DFT results

Within PET-OMat-S (machine-learned potential), Fe₃Ge [Pm3̄m] is found to have a cell volume per atom of 12.0 Å^3/atom. In the lab, Fe3Ge (P63/mmc) shows a volume of 12.21 Å³/atom (diffraction).

Within PBE+D3(BJ), a (112̄0)-oriented La₂GaAlO₆ surface [R3̄] (t_film = 5.4 Å) is found to have an electron affinity (EA) of 2.45 eV.